Simulation summary

| crystal | symmetry | method | result | expt. |
|---|---|---|---|---|
| Ni$_{2}$ZrScSb$_{2}$ | I$\bar{4}$2d, #122 | r2SCAN meta-GGA | number of 3d electrons per scandium atom in filled states 2.0; occupied Sc 3d band center relative to the Fermi level -3.08 eV; number of 4d electrons per zirconium atom in filled states 3.2; occupied Zr 4d band center relative to the Fermi level -3.38 eV; number of 3d electrons per nickel atom in filled states 8.9; occupied Ni 3d band center relative to the Fermi level -3.01 eV | - |
| LuNi4Sn | F-43m | r2SCAN meta-GGA | imaginary part of the interband dielectric function at 3 eV 13; imaginary part of the interband dielectric function at 5 eV 10 | - |
| C$_{12}$H$_{12}$CoN$_{4}$O$_{4}$ | C2/c, #15 | HSE06 hybrid DFT | calculated band gap 3.68 eV | - |
| LiYbF$_{4}$ (lithium ytterbium fluoride) | I4$_{1}$/a, #88 | r2SCAN meta-GGA | local magnetic moment on Yb 0.97 μB | ordered moment = 1.9 μB (for Yb, 0.05 K, neutron powder diffraction) |
| Bi$_{4}$Au$_{2}$Pd | R$\bar{3}$m, #166 | r2SCAN+rVV10 | avg. Bader vol. (Pd) 19.8 Å^3; avg. Bader vol. (Au) 24.3 Å^3; avg. Bader vol. (Bi) 27.8 Å^3 | - |
| Na2Hf2SnTe6 | C2/m | r2SCAN+rVV10 | average Bader charge of Na 0.85 e; average Bader charge of Hf 1.87 e; average Bader charge of Sn 0.77 e; average Bader charge of Te -1.04 e | - |
| Zr2Ag | Cmcm | r2SCAN meta-GGA | CIE L* 81; colour parameter a* 3; CIELAB b* 3; chroma (C*$_{ab}$) 4 | - |
| Ti$_{4}$CN$_{2}$ | Cmcm, #63 | r2SCAN meta-GGA | real relative permittivity (n² − k²) at 633 nm -2.8; ε$_{2}$ at 633 nm 19 | - |
| CuCaF$_{6}$ | C2/m, #12 | r2SCAN shifted to the HSE06 gap | refractive index at 589 nm for light polarized along b 2.16; refractive index at 589 nm in a direction 22° from the a axis 2.18; n at 589 nm along the indicatrix axis 44° from the crystallographic c axis 2.58 | - |
| MoW$_{6}$Nb | P4/mmm, #123 | r2SCAN meta-GGA | unscreened Drude plasma energy 6.48 eV; lowest principal unscreened plasma frequency 6.40 eV; energy of the lowest-lying plasmon 15.47 eV; fraction of incident sunlight absorbed by an opaque specimen 37 %; luminous transmittance of a 10 nm thick film 18 %; width of the photon-energy range with hyperbolic dispersion 0.00 eV | - |
| GaPt$_{2}$Sc$_{2}$ | Immm, #71 | r2SCAN meta-GGA | Sc 3d contribution to N(E$_{F}$) in states per eV per Sc atom 0.68; Pt 5d contribution to N(E$_{F}$) in states per eV per Pt atom 0.15; Ga 4s contribution to N(E$_{F}$) in states per eV per Ga atom 0.029; Ga 4p contribution to N(E$_{F}$) in states per eV per Ga atom 0.51 | - |
| ScNiZn4 | Pmma | r2SCAN meta-GGA | average Bader charge of Sc 1.54 e; average Bader charge of Ni -0.75 e; average Bader charge of Zn -0.20 e | - |
| La$_{3}$Se$_{2}$S | Immm, #71 | r2SCAN+rVV10 | Fermi-level density of states 0.58 per eV per atom | - |
| BiRhSb | P2$_{1}$/c, #14 | r2SCAN meta-GGA | d$_{NN}$(Rh–Sb) 2.57 Å; d$_{NN}$(Rh–Bi) 2.78 Å | - |
| GaIn$_{3}$Rh$_{3}$ | R$\bar{3}$m, #166 | r2SCAN meta-GGA | number of 4s electrons per gallium atom in filled states 1.1; occupied Ga 4s band center relative to the Fermi level -7.16 eV; number of 4p electrons per gallium atom in filled states 2.0; occupied Ga 4p band center relative to the Fermi level -3.85 eV | - |
| NpK$_{2}$Cs$_{3}$F$_{9}$ | P$\bar{3}$m1, #164 | r2SCAN+U | saturation magnetization 0.10 T | - |